Compound, Symmetry, Theory, Total (electronic + ionic) dielectric constant, experimental value
ordered NaSn0.5Ge0.5I1.5Br1.5, R3, r²SCAN+rVV10, 22.5, -
ZnMo3O7, R3, r²SCANh, 14.7, -
K2Hf3O6(O2), P-1, r²SCAN0, 11.3, -
Ca4FeO5, C2/m, PBEsol+U, 21.6, -
KNa2PO4, Pmn21, r²SCAN, 5.8, -
LaTaO4, C2/c, r²SCAN, 22.2, "LaTaO4 (monoclinic P21/c): static permittivity 21.2 (ceramic, 300 K, infrared reflectivity fit)"
BaWNF5, Cm, HSE, 10.7, -
Na4Ca(CN2)3, Im-3m, r²SCAN, 8.4, -
Pb4PoTe3, Pm-3m, r²SCAN+rVV10, 418.4, -
LiZnAlS3, Cc, r²SCAN, 7.2, -
La2MgO4, Cmce, PBE0, 38.9, -
TiVO3, R3c, "r²SCAN+U, with HSE06's ε∞", 31.2, -
orthorhombic PbZrO3, -, r²SCANh, 99.5, "static permittivity 200 (ceramic, at 1 MHz)"
Mg4Ta2WO12, R-3, r²SCAN, 28.4, -
Li2MgHfNb2W3O18, P3, r²SCAN, 33.0, -
MgWO4, C2/m, r²SCANh, 8.3, "MgWO4 (P2/c): static permittivity 18 (298 K, eps11 component, 5-500 kHz)"